Calculated properties

Compound; Space group; Case; Method; Remark; Cell volume per atom [Å^3/atom]; measured
NiCuAl; P3m1; +3.6% biaxial strain in the (10-10) plane; PET-OMAD-S (machine-learned potential); -; 13; -
Sc4In3YN8; Pm, No. 6; (001) plane strained biaxially by +1.6%; PET-MAD-S 1.6 (machine-learned potential); -; 12; -
ordered Ge0.75Si0.25; Pmn21, No. 31; uniaxial strain ε = -0.75% along [001]; LDA; -; 21; -
Pb2Zn5S6Se; R3m, No. 160; -; PBE; -; 24; -
Si3CGe2; P3m1, No. 156; (10-10) plane strained biaxially by -1%; PET-OMAD-S (machine-learned potential); -; 17; -
SrHfO2; R3m, No. 160; -; vdW-DF-C09; -; 18; -
NdYAu2Bi4; P4mm, No. 99; -; PBEsol; -; 26; -
SiGe; Cm; -; r2SCAN; -; 21; -
zincblende InP; F-43m, No. 216; -; PBEsol; -; 25; volume 25.41 Å³/atom (diffraction)
Fe4Ta2O9; P-3c1; -; PBE; -; 11; -
ZrSi5C6; P3m1, No. 156; -; PBEsol; -; 11; -
ordered ZnSe0.25S0.75; P-43m, No. 215; under an applied pressure of 15 GPa; Stillinger-Weber (force field); -; 18; -
CuScS2; I-42d, No. 122; -; PET-MAD-S 1.6+D3(BJ) (machine-learned potential); -; 20; CuScS2 (P3m1): volume 18.40 Å³/atom (diffraction)
Hf3N4; Fd-3m, No. 227; -; MACE-MPA-0+D3(BJ) (machine-learned potential); -; 13; Hf3N4 (I-43d): volume 10.75 Å³/atom (diffraction)
TiAsCl; P3m1, No. 156; (0001) plane strained biaxially by +3%; optB88-vdW; -; 23; -
antiperovskite Co3SnC; Pm-3m, No. 221; (001) plane strained biaxially by -1.2%; PET-OMat-S (machine-learned potential); -; 11; -
hcp Ru; -; -; PBEsol; -; 13; volume 13.55 Å³/atom (diffraction)
Tl2LiInCl6; P-3m1; +2% uniaxial strain along [0001]; PBE; -; 29; -
V12AlSn3; Pmmm; at 20 GPa; PET-OMat-S (machine-learned potential); -; 13; -
Na3HF2; C2/m; +0.8% uniaxial strain along [100]; PBE; -; 13; -
CdCu3SnSiO8; R3m, No. 160; (0001) plane strained biaxially by -3%; PET-OMat-S (machine-learned potential); -; 11; -
SnGeSi4; Imm2, No. 44; -; PBEsol; -; 23; -
SnSi7C4Ge4; P3m1, No. 156; under an applied pressure of 20 GPa; GFN1-xTB (tight binding); doubtful: the cells may differ in a second way, such as a distortion that only some of them made, so their differences needn't come from the stated change; 14; -
CaSrHf2O6; P4/mmm, No. 123; -; PBEsol; -; 14; -
fluorite-type AuGa2; -; -; PET-OMat-S (machine-learned potential); -; 20; volume 18.57 Å³/atom (diffraction)
YLuAl2O6; I-42m, No. 121; under an applied pressure of 15 GPa; PBE+SOC; -; 10; -
Na2NiVO4; C2/m, No. 12; -; SevenNet-0 (machine-learned potential); -; 11; -
In3GaTe3Se; Immm; +1.6% uniaxial strain along [100]; r2SCAN; -; 28; -
YNbO4; P21, No. 4; (100) plane strained biaxially by -1.6%; MACE-MPA-0 (machine-learned potential); -; 12; unstrained YNbO4 (C2/c): volume 12.36 Å³/atom (diffraction)
LuAlO3; I4/mcm, No. 140; -; SevenNet-l3i5 (machine-learned potential); -; 10; -
moschelite (HgI); -; -; BLYP+D3(BJ); doubtful: it relaxed to a cell whose proportions differ from the given one's by over 8%; 31; volume 34.92 Å³/atom (150 K, diffraction)
WNbSe4; P-3m1, No. 164; -; PBE+D3(BJ); -; 20; -